Simulation summary

compound	space group	system	theory	volume [Å³/atom]	lab value
Fe3TiO6	Pna21	-	r2SCAN+U	10.9	-
orthorhombic CaSnO3	-	-	DFT-r2SCAN	12.4	volume = 12.42 Å³/atom (diffraction)
Si4O7	R-3	-	r2SCAN+U	15.5	-
Bi1 In1 Te1	P-3m1, trigonal	-	optB86b-vdW	36.0	-
Fe3 O5	C2/c, monoclinic	-	r2SCAN+U	10.3	-
Al5 Fe2 Ga3	P21, monoclinic	-	DFT-r2SCAN	15.0	-
Al2 H12 K3 Na2 Rb1	P-4m2, tetragonal	-	DFT-r2SCAN	13.3	-
Hf2 Ni3 V5	Cmcm, orthorhombic	-	DFT-r2SCAN	14.1	-
Hg1 K2 Sn1	P63/mmc, hexagonal	-	r2SCAN+rVV10	34.5	-
Sn2VO4F	P-1	-	r2SCAN+rVV10	12.1	-
Al1 Os2 Ta1	P-3m1, trigonal	-	DFT-r2SCAN	14.8	-
Cr2SnO5	Cmcm	-	r2SCAN+U+rVV10	11.8	-
As4 La2 Sr3	Pnma, orthorhombic	no spin	DFT-r2SCAN	29.7	-
Hf9 Zn7	Pm-3m, cubic	-	DFT-r2SCAN	18.2	-
B3 Ru1	P-6m2, hexagonal	-	DFT-r2SCAN	8.3	-
As2 Ni2 Zn1	P-6m2, hexagonal	-	r2SCAN+rVV10	14.4	-